First-principles data

Formula & Symmetry & System & measured & Functional & Remark & Volume [Å³ per atom] \\
\hline
ZrTiN2 & P4/mmm & -2.4% biaxial strain in the (001) plane & - & MACE-MPA-0 (machine-learned potential) & - & 10.8 \\
TaAl3 & Imm2 & - & TaAl3 (I4/mmm): volume = 15.75 Å³/atom (293 K, diffraction) & EAM (force field) & doubtful: it relaxed to a cell whose proportions differ from the given one's by over 8% & 17.5 \\
Sc$_{2}$Se$_{2}$Te & #166 & - & - & DFT-LDA & - & 24.4 \\
ReMoS$_{2}$Se$_{2}$ & #187 & +1% (0001) biaxial strain & - & r2SCAN+D3(BJ) & - & 18.9 \\
cubic Laves phase Pd$_{2}$Ca & - & 1.5 GPa & - & DFT (r2SCAN) & - & 18.7 \\
AlScLa$_{2}$O$_{6}$ & #87 & - & - & DFT (PBEsol) & - & 11.9 \\
Ti$_{2}$Cr$_{2}$O$_{7}$ & #12 & - & - & PBE+U & - & 12.6 \\
Al$_{6}$N$_{5}$P & #156 & - & - & PET-OMat-S (machine-learned potential) & - & 11.9 \\